Crystal & Space group & Case & Method & Remark & Result & observed \\
\hline
Nb4GaGeC2 & P-6m2, no. 187 & - & r2SCAN meta-GGA & - & cell volume per atom 14 A^3/atom & - \\
SrNiF6 & R-3m, no. 166 & 8 GPa & HSE06 hybrid DFT & - & calculated minimum direct energy gap 4.059 eV & - \\
K2CaHfS4 & P2/m, no. 10 & - & r2SCAN meta-GGA & - & formation energy -1.9 eV atom⁻¹ & - \\
Au2CuSn & R3m, no. 160 & - & DFT (PBEsol) & - & Debye temperature (elastic) 124.0 K & - \\
ZnIn2TiO6 & R3 & - & GW (G₀W₀@PBE) & - & calculated band gap 3.6 eV & - \\
Rh2CuSn & Fm-3m, no. 225 & with the lattice vectors of Rh2CuGe & HSEsol & - & calculated band gap 0.0 eV & - \\
NbOsP & F-43m, no. 216 & - & r2SCAN meta-GGA & - & hole effective mass m_h* harmonically averaged over directions 0.488 m₀ & - \\
zinc-blende aluminium antimonide & - & -1% [111] uniaxial strain & r2SCAN meta-GGA & - & cell volume per atom 29 A^3/atom & unstrained AlSb (F-43m): volume = 28.86 Å³/atom (diffraction) \\
BaInGa3 & I-4m2 & +2% biaxial strain in the (001) plane & HSE06 hybrid DFT & - & cell volume per atom 25 A^3/atom & - \\
ordered Hg0.5Zn0.5Se & P-4m2, no. 115 & 6 GPa & HSE06 hybrid DFT & - & calculated minimum direct energy gap 1.127 eV & - \\
Ni4Cu3 & R3, no. 146 & with the lattice vectors of Pt4Cu3 & DFT (PBEsol) & - & lowest zone-center optical phonon frequency (negative if imaginary) 98.86 1/cm & - \\
ordered ScSb0.5P0.5 & P63/mmc, no. 194 & - & SCAN+rVV10 & - & formation energy -1.4 eV atom⁻¹ & - \\
Au2NiGa & P4/mmm, no. 123 & - & HSE06 hybrid DFT & - & mean density of states in a window of roughly ±0.2 eV centred on E_F 0.370 states/eV per atom; Fermi velocity averaged over the Fermi surface 6.654 10⁵ m/s; G_H 33.52 GPa; E_VRH 93.69 GPa; C11 211.6 GPa; C12 102.1 GPa & - \\
CsTlPb2Cl6 & R3 & - & DFT-LDA & doubtful: it relaxed to a cell whose proportions differ from the given one's by over 8% & calculated band gap 3.0 eV & - \\
TiSi2C3 & P3m1 & -3% uniaxial strain along [0001], other dimensions held & r2SCAN meta-GGA & - & mean NN distance 1.883 Å; shortest C–neighbor distance in the first coordination shell 1.844 Å; longest C bond length in the first coordination shell 2.030 Å & - \\
CaLaCoGa & F-43m & - & DFT-LDA & not the ground state & mean density of states in a window of roughly ±0.2 eV centred on E_F 0.837 states/eV per atom; Fermi velocity averaged over the Fermi surface 3.903 10⁵ m/s; max. atomic spin moment m_s 0.000 μ_B & - \\
ordered In0.25Ga0.75Te0.75Se0.25 & P3m1, no. 156 & -0.75% equibiaxial strain in (0001) & HSE06+D3 & - & calculated band gap 1.2 eV & - \\
Cs2POF5 & I4mm, no. 107 & - & GW (G₀W₀@r²SCAN) & - & calculated minimum direct energy gap 8.074 eV & - \\
WIr2Ni & I4/mmm, no. 139 & - & r2SCAN meta-GGA & - & cell volume per atom 14 A^3/atom & - \\
Ag2CdSe4 & I41/a, no. 88 & 8 GPa & r²SCAN+rVV10 & - & calculated minimum direct energy gap 0.718 eV & - \\
trinickel boride & R-3c, no. 167 & - & SCAN & doubtful: it includes the strain energy of another functional's geometry & formation energy -0.1 eV atom⁻¹ & Ni3B (orthorhombic, Pnma): formation enthalpy = -88.9 kJ/mol (298 K) \\
Ag2HgSnS4 & I-42m, no. 121 & - & r2SCAN meta-GGA & - & cell parameter a 5.756 Å; c 11.94 Å; ρ_calc 5.568 g/cm³; mean NN distance 2.475 Å; mean interatomic distance between sulfur and its 4 nearest neighbouring atoms 2.525 Å & Ag2HgSnS4 (orthorhombic): density = 5.774 g/cm³ (calculated from lattice parameters, X-ray) \\
VRuGe & P-6m2, no. 187 & - & DFT (PBEsol) & - & direction-averaged ρλ 8.726 10⁻¹⁶ Ω m²; basal-plane ρλ 11.47 10⁻¹⁶ Ω m²; ρλ along the c-axis 5.901 10⁻¹⁶ Ω m²; Poisson's ratio (Voigt–Reuss–Hill average) 0.357; longitudinal sound speed in the polycrystalline material 5.915 km s⁻¹; polycrystalline transverse sound velocity 2.790 km s⁻¹ & - \\
ordered Ba0.5Ca0.5CuZn & P-3m1, no. 164 & - & MS-B86bl & - & formation energy -0.1 eV atom⁻¹ & - \\